Simulation summary

crystal; space group; method; average volume per atom [Å³/atom]; lab value
orthorhombic AuCs3Ge4; Pmmn; MACE-MPA-0 (machine-learned potential); 38; volume 35.69 Å³/atom (diffraction)